DFT results

crystal & space group & measured & functional & remark & result \\
\hline
Al8Sb2Te9 & P2_1, monoclinic & - & the study of doping limits (r2SCAN, against HSE06's band edges) & - & p-type pinning level E_pin − E_VBM 0.76 eV; n-type doping limit below the CBM 0.29 eV; minimum of the electron and hole doping limits 0.29 eV \\
CoOsGe2 & P21 & - & DFT (r2SCAN) & - & D_calc 12.01 g/cm^3; decomposition energy ΔEd (compound minus competing phases) 94 meV/atom; cohesive energy 5.13 eV atom⁻¹ \\
LaPt & Cmcm & - & DFT (r2SCAN) & - & magnetic moment 0.00 μB per atom \\
ZnTe(1 1 0) surface & F-43m, cubic & ionisation energy = 5.76 eV ((110) face); ZnTe (cubic, F-43m): electron affinity = 3.5 eV & r2SCAN+rVV10 & - & E_vac − E_CBM (semilocal DFT) 3.52 eV; semilocal ionization energy 5.36 eV \\
PbCu15Zn8AlSi7Te32 & P1, triclinic & - & HSEsol & - & atomic volume 26.8 Å3/atom \\
Ba2LuH3O2 & Cccm, orthorhombic & - & r2SCAN+U ΔSCF, scaled to measurement & - & estimated energy of the first Ce³⁺ 4f–5d absorption band 2.09 eV \\
La2NSe(1 0 2) surface & P4/nmm, tetragonal & - & DFT (r2SCAN) & - & E_surf 0.57 J/m2 \\
CaNiGe & Pnma, orthorhombic & - & DFT (r2SCAN) & - & atomic volume 17.8 Å3/atom \\
Ti16Cu11P16S8 & P-3m1 & - & DFT (r2SCAN) & - & atomic volume 15.4 Å3/atom \\
Tl2Ge5S6 & P2_1/c, monoclinic & - & DD-r2SCANH with spin-orbit coupling & - & energy by which the lowest direct gap exceeds the band gap with the DD-r2SCANH functional 0.15 eV \\
Pd48Zn6As & Pmm2 & - & DFT (r2SCAN) & the magnetic order is undecided & maximum local moment m_max 0.45 μ_B; μ_0M_s 0.11 T; absolute spin polarisation at the Fermi level 29 %; energy change from FM to the most stable non-FM ordering 0.0 meV per magnetic atom \\
BaMg3GeBiI & P-3m1 & - & r2SCAN+rVV10 & - & atomic volume 31.5 Å3/atom \\
Cr2V4N7 & P-6m2, hexagonal & - & DFT (r2SCAN) & - & magnetic moment 0.00 μB per atom \\
CaPbV2O8 & C2, monoclinic & - & DFT (r2SCAN) & - & shear modulus 38 GPa; E-modulus 102 GPa \\
Ba2MnO3 & Pnma, orthorhombic & - & r2SCAN+U & - & calculated band gap 2.25 eV \\
GdMg11FeSi11O36 & P1, triclinic & - & DFT (r2SCAN) & - & bulk modulus K 212 GPa \\